First-principles data

In2GaAlAs4 (Pmm2), aluminum-site zinc (Zn_Al), on 1 of 4 sublattice sites by PBE => unit-cell parameter a 4.210 Å, b 4.196 Å, unit-cell parameter c 11.96 Å, mean dopant-site bond length (CN = 4) 2.494 Å, relative change in mean atomic volume -0.145 %
ZrTiGe2 (R-3m) by PBE => unit-cell parameter a 3.817 Å, unit-cell parameter c 18.10 Å, ρ 6.202 g/cm³, mean nearest-neighbor separation 2.642 Å, shortest interatomic distance 2.611 Å
Mg3SSeTe (P3m1), magnesium-site antimony (Sb_Mg) (next to 1 S and 3 Se), on 1 of 12 sublattice sites by PBEsol => unit-cell parameter a 4.274 Å, unit-cell parameter c 10.50 Å, mean dopant-site bond length (CN = 4) 2.843 Å, relative change in mean atomic volume 1.970 %
chalcopyrite magnesium silicon nitride (I-42d) by r2SCAN => unit-cell parameter a 4.588 Å, unit-cell parameter c 8.013 Å
TaMoS4 (P-6m2), sulfur-site arsenic (As_S) (next to 3 Ta), on 1 of 16 sublattice sites by PBE+D3(BJ) => unit-cell parameter a 3.219 Å, unit-cell parameter c 12.11 Å, mean dopant-site bond length (CN = 3) 2.639 Å, relative change in mean atomic volume 0.349 %
cubic strontium difluoride by PBE => unit-cell parameter a 5.857 Å, ρ 4.152 g/cm³, mean nearest-neighbor separation 2.536 Å, shortest interatomic distance 2.536 Å [observed: a = 5.81 Å (fluorite), density = 4.24 g/cm³ (fluorite)]
chromium monosilicide (P2_13) by PBEsol => unit-cell parameter a 4.556 Å, ρ 5.625 g/cm³, mean nearest-neighbor separation 2.291 Å, shortest interatomic distance 2.291 Å [observed: a = 4.629 Å (B20 (FeSi type), X-ray diffraction), density = 5.44 g/cm³ (FeSi type)]
Li9Al4 (P-1) by PBE => unit-cell parameter a 4.464 Å, b 5.360 Å, unit-cell parameter c 9.589 Å
Zr2CSn MAX phase, carbon-site silicon (Si_C), on 1 of 8 sublattice sites by PBE => unit-cell parameter a 3.415 Å, unit-cell parameter c 14.77 Å, mean dopant-site bond length (CN = 6) 2.500 Å, relative change in mean atomic volume 2.714 %
RbFe2Bi2 (I4/mmm) by PBEsol => unit-cell parameter a 3.556 Å, unit-cell parameter c 19.27 Å
Pb4SnS3Te2 (Fmm2) by r2SCAN => unit-cell parameter a 6.178 Å, b 6.196 Å, unit-cell parameter c 30.90 Å
3C-SiC (F-43m), In substituting for Si, 1 in 27 by PBE => unit-cell parameter a 4.407 Å, mean dopant-site bond length (CN = 4) 2.135 Å, relative change in mean atomic volume 1.884 %
TaTiB2 (R-3m) by PBE => unit-cell parameter a 3.232 Å, unit-cell parameter c 15.77 Å, ρ 8.745 g/cm³, mean nearest-neighbor separation 2.277 Å, shortest interatomic distance 2.271 Å
ScInN2 (R-3m) by PBEsol => unit-cell parameter a 3.250 Å, unit-cell parameter c 15.56 Å, ρ 6.575 g/cm³, mean nearest-neighbor separation 2.261 Å, shortest interatomic distance 2.241 Å
arsenic(V) fluoride (I4/m) by PBE+D3(BJ) => unit-cell parameter a 6.534 Å, unit-cell parameter c 3.856 Å, ρ 3.428 g/cm³, mean nearest-neighbor separation 1.762 Å, average distance from As to its 6 nearest neighbors 1.795 Å
GaB2As3 (P3m1) by r2SCAN => unit-cell parameter a 3.563 Å, unit-cell parameter c 18.01 Å
zinc-blende ZnS (F-43m) by PBE => unit-cell parameter a 5.445 Å, ρ 4.009 g/cm³, mean nearest-neighbor separation 2.358 Å, average distance from S to its 4 nearest neighbors 2.358 Å [observed: a = 5.41 Å (cubic, 300 K), density = 4 g/cm³ (sphalerite, 298 K)]
RbWN2F (P4/mmm) by PBE => unit-cell parameter a 3.983 Å, unit-cell parameter c 4.397 Å
NaMo3Se3 (P6_3/m) by PBE => unit-cell parameter a 8.827 Å, unit-cell parameter c 4.505 Å, ρ 5.985 g/cm³, mean nearest-neighbor separation 2.720 Å, shortest interatomic distance 2.628 Å [observed: a = 8.65 Å]
hexagonal GeSb4Te7 (P-3m1), Zn substituting for Sb (site 2 of 2), 1 in 12 by rev-vdW-DF2 => unit-cell parameter a 4.275 Å, unit-cell parameter c 23.75 Å, mean dopant-site bond length (CN = 6) 3.138 Å, relative change in mean atomic volume -0.967 %
titanium orthosilicate (C2/m) by r2SCAN => unit-cell parameter a 9.571 Å, b 3.701 Å, unit-cell parameter c 7.278 Å, ρ 3.879 g/cm³, mean nearest-neighbor separation 1.806 Å, conventional unit cell angle β 111.6 degrees
ZrSeS2, zirconium-site tantalum (Ta_Zr) (next to 4 S and 4 Se) in a sheet, on 1 of 8 sublattice sites by r2SCAN => unit-cell parameter a 3.664 Å, b 5.215 Å, vertical height h between the lowest and highest atoms 6.166 Å, mean dopant-site bond length (CN = 8) 2.630 Å, relative change in area per atom -2.383 %
CaAs2O6 (P-31m), arsenic-site germanium (Ge_As), on 1 of 6 sublattice sites by r2SCAN => unit-cell parameter a 4.871 Å, unit-cell parameter c 5.087 Å, mean dopant-site bond length (CN = 6) 1.892 Å, relative change in mean atomic volume 0.569 %
HfTiRuN3 (P3m1) by PBEsol => unit-cell parameter a 3.174 Å, unit-cell parameter c 6.902 Å
CaCd2Sb2 (P-3m1) by PBEsol => unit-cell parameter a 4.626 Å, unit-cell parameter c 7.480 Å, ρ 6.091 g/cm³, mean nearest-neighbor separation 2.923 Å, shortest interatomic distance 2.853 Å [observed: a = 4.649, c = 7.597 Å (diffraction)]
ZrTi2O (Cmmm), W substituting for Zr (14-fold site), 25% W by PBE => unit-cell parameter a 4.914 Å, b 8.038 Å, unit-cell parameter c 5.893 Å, mean dopant-site bond length (CN = 14) 3.050 Å, relative change in mean atomic volume -4.122 %
InGa3N4 (P3m1), gallium-site germanium (Ge_Ga) (site 2 of 3), Ge doping level: 16.7% by PBEsol => unit-cell parameter a 3.287 Å, unit-cell parameter c 10.73 Å, mean dopant-site bond length (CN = 4) 1.962 Å, relative change in mean atomic volume 1.626 %
YCuAs2 (P4/nmm), Si substituting for As (8-fold site), 1 in 16 by PBEsol => unit-cell parameter a 3.851 Å, unit-cell parameter c 9.753 Å, mean dopant-site bond length (CN = 8) 2.841 Å, relative change in mean atomic volume -0.175 %
W2ReO9 (Cmmm) by PBEsol => unit-cell parameter a 7.404 Å, b 12.72 Å, unit-cell parameter c 3.789 Å
Sn2S3Se (P3m1), sulfur-site nitrogen (N_S) (site 1 of 3), on 1 of 12 sublattice sites by PBE+D3(BJ) => unit-cell parameter a 3.692 Å, unit-cell parameter c 11.57 Å, mean dopant-site bond length (CN = 3) 2.226 Å, relative change in mean atomic volume -2.157 %
AuGaS2 (R3m) by PBE+D3(BJ) => unit-cell parameter a 4.048 Å, unit-cell parameter c 18.77 Å, ρ 6.185 g/cm³, mean nearest-neighbor separation 2.351 Å, mean layer spacing 6.257 Å
MnCoB4 (Pmm2), cobalt-site gallium (Ga_Co), on 1 of 4 sublattice sites by PBEsol => unit-cell parameter a 2.799 Å, b 4.428 Å, unit-cell parameter c 3.791 Å, mean dopant-site bond length (CN = 8) 2.187 Å, relative change in mean atomic volume 3.025 %